Computed values

compound & symmetry & system & method & remark & result & experiment \\
\hline
hexagonal Zn3S2Se & P63mc & - & PET-MAD-S 1.6 (machine-learned potential) & - & heat of formation -0.96 eV per atom & - \\
tetragonal Ta2Pd & P4/nmm & sheared by +1.5% between the [001] and [100] axes & PBEsol & - & lowest zone-center optical phonon frequency (negative if imaginary) 82.30 1/cm & - \\
orthorhombic In2S & Cmcm & - & BEEF-vdW & - & atomic volume 28.0 A^3/atom & - \\
tetragonal Cs3AuI2 & I4/mmm & - & PBEsol & - & bulk modulus K 10 GPa & - \\
tetragonal TaTi2C3 & P4/nmm & - & HSE06 & doubtful: it includes the strain energy of another functional's geometry & heat of formation -0.96 eV per atom & - \\
Ga2AlB2P5 & R3m & - & HSE06 & - & electron band mass 0.36 m0 & - \\
VWAgPt & Pmmm & - & HSE12s & - & DOS near EF (about ±0.2 eV) 0.708 states/eV per atom; Fermi velocity averaged over the Fermi surface 4.180 10⁵ m/s & - \\
hexagonal CdWN2 & P63/mmc & - & PET-OMAD-S (machine-learned potential) & - & atomic volume 11.2 A^3/atom & - \\
hexagonal ScPt2Zn3 & P6/mmm & - & PBEsol & without LO-TO splitting & maximum zone-center phonon frequency (no LO-TO splitting) 296 1/cm & - \\
tungstenite (WS2) & P63/mmc & -1.5% uniaxial deformation along [1-100] & rev-vdW-DF2 & without LO-TO splitting & maximum zone-center phonon frequency (no LO-TO splitting) 432 1/cm & WS2 (P63/mmc): highest zone-centre phonon = 438 cm⁻¹ (at 300 K, by infrared reflectance, on a pressed pellet) \\
Sc2GeS4 & R-3m & - & rVV10 & - & heat of formation -0.88 eV per atom & - \\
rhombohedral Au3AgZn4 & R-3m & - & OFR2 & - & DOS near EF (about ±0.2 eV) 0.240 states/eV per atom & - \\
wurtzite CdS & P63mc & -1% uniaxial strain along [1-100] & LDA & - & calculated band gap 0.82 eV & unstrained CdS (P63mc): band gap = 2.53 eV (298 K) \\
SiGe7 & P3m1 & - & AM05 & doubtful: the gap is so narrow that the bands may be crossed or inverted & calculated direct gap Eg,dir 0.066 eV & - \\
tetragonal NiGa2Se4 & I-42m & - & r2SCAN & - & magnetic moment 0.00 μ_B/atom & - \\
HfHgCu4 & F-43m & - & MACE-MPA-0 (machine-learned potential) & - & atomic volume 14.4 A^3/atom & - \\
rhombohedral Sb2S2Se & R-3m & - & PET-MAD-S 1.6+D3(BJ) (machine-learned potential) & without LO-TO splitting & maximum zone-center phonon frequency (no LO-TO splitting) 281 1/cm & - \\
orthorhombic SrZnO2 & Cmcm & - & PBEsol & - & atomic volume 13.6 A^3/atom & SrZnO2 (Pnma): volume = 13.90 Å³/atom (diffraction) \\
GaAl3N3As & P3m1 & -2.4% biaxial strain in the (0001) plane, other dimensions held & r2SCAN & doubtful & strain energy 16.81 meV per atom & - \\
hexagonal Zr2N2Te & P63/mmc & -2% equibiaxial strain in (0001) & r2SCAN & - & atomic volume 16.3 A^3/atom & - \\
MgNa2SnSSe3 & Cm & - & PET-OMat-S (machine-learned potential) & without LO-TO splitting & maximum zone-center phonon frequency (no LO-TO splitting) 311 1/cm & - \\
Sn2SeS & Pm & - & HSE06 & - & calculated band gap 0.64 eV & - \\
AlTlSb2 & I-42d & on the lattice of AlTlBi2 & PBEsol & - & calculated band gap 0.00 eV & - \\
Na4CdN2 & R-3m & - & rMS-RPBEl & doubtful & directionally averaged hole effective mass (harmonic mean) 2.544 m0 & - \\